| Formula | Symmetry | System | Theory | Remark | Result | measured |
|---|---|---|---|---|---|---|
| Y$_4$SiPTeSe | Imma | C2/m-ordered, unlike-pair fraction 50% | SevenNet-0 (machine-learned potential) | - | energy relative to the P2/m order 1.829 meV/atom | - |
| β-InSe | P63/mmc | -1% uniaxial strain along [0001] | DD-r²SCANH | - | computed band gap 1.46 eV | unstrained InSe (P63/mmc): band gap 1.27 eV (300 K, optical absorption) |
| ordered ZnGeP$_{0.5}$As$_{1.5}$ | Amm2 | - | hybrid DFT (HSE06) | doubtful: it includes the strain energy of another functional's geometry | formation energy -0.17 eV/atom | - |
| NbPt4Se8Te2 | P3m1 | +1.6% biaxial strain in the (0001) plane | HSE06+D3(BJ) | - | density of states within about 0.4 eV of the Fermi level 0.261 states/eV per atom | - |